Computed values

Formula  Symmetry  Case  Method  V/N [Å³ per atom]  observed
MgGeO3  C2/m  -3% biaxial strain in the (001) plane  SevenNet-l3i5 (machine-learned potential)  10  unstrained MgGeO3 (C2/c): volume 10.88 Å³/atom (293 K, diffraction)
ordered LiTa₀.₅Nb₀.₅O₃  R3̄, rhombohedral  under uniaxial strain of -0.5% in the [112̄0] direction  MACE-MPA-0 (machine-learned potential)  11  -
rock-salt BaS  Fm-3m  +2% uniaxial strain along [001]  DFT-PBEsol  32  unstrained BaS (Fm-3m): volume 32.58 Å³/atom (diffraction)
RuNiSi₄  R3̄m, rhombohedral  P = 2 GPa  PET-OMat-S (machine-learned potential)  14  -
ordered In₀.₇₅Al₀.₂₅As  R3m, rhombohedral  -2.4% biaxial strain parallel to (0001)  PET-MAD-S 1.6 (machine-learned potential)  26  -
Ru4Ir3  P3m1  -  PET-OMAD-S (machine-learned potential)  14  -
Sn  Pm3̄m, cubic  -  PBE+D3(BJ)  29  Sn (I41/amd): volume 27.06 Å³/atom (298 K, diffraction)
Ba2AuGaBr8  P4mm  -  PBE+D3(BJ)  32  -
TaSbO₅  Cmmm, orthorhombic  -  revPBE  14  -
rutile-type ZnF₂  -  -  SevenNet-l3i5 (machine-learned potential)  12  volume 11.56 Å³/atom (293 K, diffraction)
MoSi₃C₄  Cm, monoclinic  under uniaxial strain of -3% in the [001] direction  DFT-PBE  11  -
wurtzite GaN  -  P = 3 GPa  PET-OMat-S (machine-learned potential)  12  GaN (P63mc) at ambient pressure: volume 11.52 Å³/atom (diffraction)
CoNiTi₂O₆  R3, rhombohedral  under uniaxial strain of +1.5% in the [0001] direction  DFT-PBEsol  10  -
WO₃  P1, triclinic  -  DFT-PBE  16  WO3 (P21/c): volume 13.24 Å³/atom (diffraction)
CSi₂O₆  C222, orthorhombic  -  rSCAN  11  -
K2Ag2SeTe  P4mm  -  DFT-PBEsol  27  -
TiRuO3  R3c  -1% biaxial strain in the (0001) plane  DFT-r2SCAN  10  -
TiTaO₄  P4̄2₁m, tetragonal  -1.5% biaxial strain parallel to (001)  AM05  11  -
ordered Ge₀.₇Si₀.₃  R3m, rhombohedral  +0.8% biaxial strain parallel to (101̄0)  DFT-PBE  23  -
ordered Mg₀.₅Cd₀.₅S  P3m1, trigonal  -  DFT (LDA)  23  -
ordered Ga₁.₅In₀.₅O₃  Cm, monoclinic  P = 5 GPa  DFT-PBE  11  -
Zr₅AgSb₃  P6₃/mcm, hexagonal  under uniaxial strain of -1.6% in the [112̄0] direction  DFT-PBE  21  -
wurtzite MgTe  P63mc  -  DFT-r2SCAN  34  volume 32.42 Å³/atom (diffraction)
Ga₂AlAs₃  Imm2, orthorhombic  under uniaxial strain of +1.6% in the [010] direction  DFT-r2SCAN  23  -
MnFe₂Ni₃  Pmmm, orthorhombic  -  DFT-PBEsol  11  -
TiS2  P-3m1  -1.5% biaxial strain in the (0001) plane  PBE+D3(BJ)  18  unstrained TiS2 (P-3m1): volume 18.96 Å³/atom (diffraction)
H₂ZnSO₅  P1̄, triclinic  -1.2% biaxial strain parallel to (100)  PBEsol+D3(BJ)  9  unstrained H2ZnSO5 (C2/c): volume 9.83 Å³/atom (diffraction)
Fe₃Co₃S₈  R3̄m, rhombohedral  -1.5% biaxial strain parallel to (0001)  DFT-PBE  14  -
3C-SiC  F-43m  +0.5% biaxial strain in the (001) plane  GFN1-xTB (tight binding)  11  unstrained SiC (F-43m): volume 10.35 Å³/atom (diffraction)
AlSbO₃  Pm3̄m, cubic  -  MACE-MPA-0 (machine-learned potential)  11  -
ordered SrZr₀.₂₅Ti₀.₇₅O₃  Pmmm, orthorhombic  +1% biaxial strain parallel to (010)  DFT-PBEsol  13  -
ordered Mg₀.₅Zn₀.₅O  P4/mmm, tetragonal  under uniaxial strain of -2.4% in the [110] direction  PET-OMAD-S+D3(BJ) (machine-learned potential)  9  -